Compound, Symmetry, Functional, Remark, Result, experimental value
BiTlS2, "R-3m, no. 166", PBE+D3, -, calculated band gap 0.37 eV, band gap 0.4 eV
spinel MnCr2S4, Fd-3m, rVV10, -, longitudinal speed of sound 5.87 km/s; transverse speed of sound 3.07 km/s; Debye temperature 387 K, -
alpha-Bi2O5Se, -, PBE, -, volume 17.0 Å³ per atom, "volume 15.91 Å³/atom (293 K, diffraction)"
rock salt InTe, -, PBE, -, energy of formation -0.29 eV per atom, InTe (I4/mcm): formation enthalpy -17.2 kcal/mol (298 K)
GdAlO3 perovskite, Pnma, optB86b-vdW, -, spin moment of Gd 6.80 μB, "ordered moment 6.1 μB (for Gd, below 0.83 of the Néel temperature, neutron diffraction)"
NiSc, "Pm-3m, no. 221", vdW-DF2, -, lattice constant a 3.221 Å, a = 3.171 Å (CsCl type)
spinel Mn2ZnO4, -, optB86b-vdW, -, volume 10.8 Å³ per atom, volume 10.80 Å³/atom (diffraction)
B20 CoSi, -, r2SCAN, -, volume 10.5 Å³ per atom, -
brown phase CuNd2BaO5, -, "r2SCAN+rVV10, with HSE06's ε∞", -, static permittivity 19.2, "static permittivity 17.6 (ceramic, microwave frequency (GHz))"
GdAl2, Fd-3m, vdW-DF2, -, volume 21.4 Å³ per atom, -
MnPS3, C2/m, RPBE, it relaxed far from the starting structure, lattice constant a 6.153 Å; lattice constant b 10.656 Å; lattice constant c 8.561 Å; cell angle β 105.22 degrees, "a = 6.083, b = 10.534, c = 6.801 Å (powder XRD refinement, on the paper's own axes)"
AlNb2C MAX phase, -, BEEF-vdW, -, lattice constant a 3.115 Å; lattice constant c 13.951 Å, "a = 3.106 Å (powder, X-ray diffraction)"